How well do first-principles methods describe B2 TiAu?

### Volume
| source | value | notes |
|---|---|---|
| r²SCAN+rVV10 | 17.14 Å³/atom | calculated |
| PET-OMat-S (machine-learned potential) | 17.48 Å³/atom | calculated |
| PBEsol | 16.78 Å³/atom | calculated |
| PBE | 17.53 Å³/atom | calculated |
| r2SCAN | 17.3 Å³/atom | calculated |
| SevenNet-0 (machine-learned potential) | 17.58 Å³/atom | calculated |
| AM05 | 16.59 Å³/atom | calculated |
| MACE-MPA-0 (machine-learned potential) | 17.48 Å³/atom | calculated |
| WC | 16.78 Å³/atom | calculated |
| MS0 | 17.04 Å³/atom | calculated |
| PW91 | 17.47 Å³/atom | calculated |
| TPSS | 17.18 Å³/atom | calculated |
| SevenNet-l3i5 (machine-learned potential) | 17.62 Å³/atom | calculated |
| CHGNet 0.3.0 (machine-learned potential) | 17.33 Å³/atom | calculated |
| lab | 17.23 Å³/atom | diffraction |

### Lattice constant a
| source | value | notes |
|---|---|---|
| PBE | 3.272 Å | calculated |
| r2SCAN | 3.259 Å | calculated |
| PBEsol | 3.222 Å | calculated |
| lab | 3.254 Å | diffraction |